DFT results

We ran optB86b-vdW on a freestanding sheet of BP (space group P-6m2) (layer number N = 1) and found that its calculated E_g^dir is 0.936 eV. Measurements on BP (F-43m) find a smallest direct gap of 4.25 eV (film, photo- and electroreflectance).